Calculations on Sr2LuIn3O8 (Pmn21) with G0W0 with the Wannier-Mott model (from r2SCAN) (remark: with the binding by the Wannier-Mott model) yield a calculated G0W0+BSE optical gap of 4.15 eV.
Calculations on rhombohedral ScAlCO (R-3m) with G0W0 with the Bethe-Salpeter equation (from r2SCAN) (remark: estimated for the indirect exciton, with the direct one at 2.66 eV) yield a calculated G0W0+BSE optical gap of 1.34 eV.
With G0W0 with the Bethe-Salpeter equation (from r2SCAN), we obtain for Cs2BrClF2 (I4mm) a calculated G0W0+BSE optical gap of 3.13 eV, a lowest direct exciton energy (G0W0+BSE) of 3.13 eV and a calculated electron–hole binding energy counted in the optical gap E_opt of 2.97 eV.
With G0W0 with the Bethe-Salpeter equation (from r2SCAN), we obtain for monoclinic RbGeCl3 (P2_1/m) a calculated G0W0+BSE optical gap of 4.99 eV, a lowest direct exciton energy (G0W0+BSE) of 5.00 eV and a calculated electron–hole binding energy counted in the optical gap E_opt of 1.13 eV. When RbGeCl3 (P21/m) is measured, the optical gap is 3.9 eV (powder, UV-visible absorption edge).
With G0W0 with the Wannier-Mott model (from r2SCAN), we obtain for trigonal Mg3Si2Te6 (P-31c) (remark: with the binding by the Wannier-Mott model) a calculated G0W0+BSE optical gap of 2.45 eV.
With G0W0 with the Bethe-Salpeter equation (from r2SCAN), we obtain for trigonal KMgRhF6 (P312) a calculated G0W0+BSE optical gap of 1.64 eV, a lowest direct exciton energy (G0W0+BSE) of 1.66 eV and a calculated electron–hole binding energy counted in the optical gap E_opt of 5.01 eV.
With G0W0 with the Bethe-Salpeter equation (from r2SCAN), we obtain for CrO3 (Ama2) a calculated G0W0+BSE optical gap of 2.39 eV, a lowest direct exciton energy (G0W0+BSE) of 2.47 eV and a calculated electron–hole binding energy counted in the optical gap E_opt of 1.55 eV. In experiments on CrO3 (Ama2), the optical gap is 2.0 eV.
With G0W0 with the Bethe-Salpeter equation (from r2SCAN), we obtain for monoclinic LiPb2Br5 (C2/c) (remark: estimated for the indirect exciton, with the direct one at 4.36 eV) a calculated G0W0+BSE optical gap of 4.22 eV.
Calculations on monoclinic ZnC4O4 (C2/m) with G0W0 with the Bethe-Salpeter equation (from r2SCAN) (remark: estimated for the indirect exciton, with the direct one at 2.79 eV) yield a calculated G0W0+BSE optical gap of 2.17 eV.
With G0W0 with the Wannier-Mott model (from r2SCAN), we obtain for orthorhombic KB5C (Pnma) (remark: with the binding by the Wannier-Mott model) a calculated G0W0+BSE optical gap of 2.25 eV.
With G0W0 with the Wannier-Mott model (from r2SCAN), we obtain for monoclinic Na2MgSnS4 (P2/m) (remark: estimated for the indirect exciton, with the direct one at 2.30 eV, and with the binding by the Wannier-Mott model) a calculated G0W0+BSE optical gap of 2.14 eV.
Calculations on trigonal NaLiSi2C4 (P3m1) with G0W0 with the Wannier-Mott model (from r2SCAN) (remark: with the binding by the Wannier-Mott model) yield a calculated G0W0+BSE optical gap of 2.69 eV.
Calculations on CsPb2Nb3O10 (Pmc21) with G0W0 with the Wannier-Mott model (from r2SCAN) (remark: estimated for the indirect exciton, with the direct one at 3.54 eV, and with the binding by the Wannier-Mott model) yield a calculated G0W0+BSE optical gap of 3.04 eV.
Calculations on tetragonal Ba2YAgO5 (P4/mmm) with G0W0 with the Bethe-Salpeter equation (from r2SCAN) (remark: estimated for the indirect exciton, with the direct one at 2.80 eV) yield a calculated G0W0+BSE optical gap of 2.66 eV.
With G0W0 with the Wannier-Mott model (from r2SCAN), we obtain for NaSrP (P-62m) (remark: with the binding by the Wannier-Mott model) a calculated G0W0+BSE optical gap of 2.49 eV.
Calculations on monoclinic Sc3Ga5O12 (P2_1) with G0W0 with the Wannier-Mott model (from r2SCAN) (remark: with the binding by the Wannier-Mott model) yield a calculated G0W0+BSE optical gap of 5.53 eV.
Calculations on orthorhombic CsNbO2F2 (Amm2) with G0W0 with the Bethe-Salpeter equation (from r2SCAN) (remark: estimated for the indirect exciton, with the direct one at 4.20 eV) yield a calculated G0W0+BSE optical gap of 3.01 eV.
With G0W0 with the Bethe-Salpeter equation (from r2SCAN), we obtain for tetragonal NaBC4O8 (I-42m) (remark: estimated for the indirect exciton, with the direct one at 4.49 eV) a calculated G0W0+BSE optical gap of 4.36 eV.
Calculations on rhombohedral perovskite CsGeCl3 with G0W0 with the Wannier-Mott model (from r2SCAN) (remark: with the binding by the Wannier-Mott model) yield a calculated G0W0+BSE optical gap of 3.23 eV.
Calculations on Sr(SCN)2 (C2/m) with G0W0 with the Bethe-Salpeter equation (from r2SCAN) yield a calculated G0W0+BSE optical gap of 4.60 eV, a lowest direct exciton energy (G0W0+BSE) of 4.70 eV and a calculated electron–hole binding energy counted in the optical gap E_opt of 1.37 eV.
Calculations on orthorhombic Na2SrSnSe4 (Fmm2) with G0W0 with the Bethe-Salpeter equation (from r2SCAN) (remark: estimated for the indirect exciton, with the direct one at 3.04 eV) yield a calculated G0W0+BSE optical gap of 2.69 eV.
Calculations on tetragonal Cs3LaI4Br2 (P-4) with G0W0 with the Bethe-Salpeter equation (from r2SCAN) yield a calculated G0W0+BSE optical gap of 4.78 eV, a lowest direct exciton energy (G0W0+BSE) of 4.82 eV and a calculated electron–hole binding energy counted in the optical gap E_opt of 1.26 eV.
Calculations on tetragonal CdZn(SCN)4 (I-4) with G0W0 with the Bethe-Salpeter equation (from r2SCAN) (remark: estimated for the indirect exciton, with the direct one at 4.52 eV) yield a calculated G0W0+BSE optical gap of 4.34 eV.
Calculations on K3PdF5 (Pnma) with G0W0 with the Bethe-Salpeter equation (from r2SCAN) yield a calculated G0W0+BSE optical gap of 1.74 eV, a lowest direct exciton energy (G0W0+BSE) of 1.81 eV and a calculated electron–hole binding energy counted in the optical gap E_opt of 3.73 eV.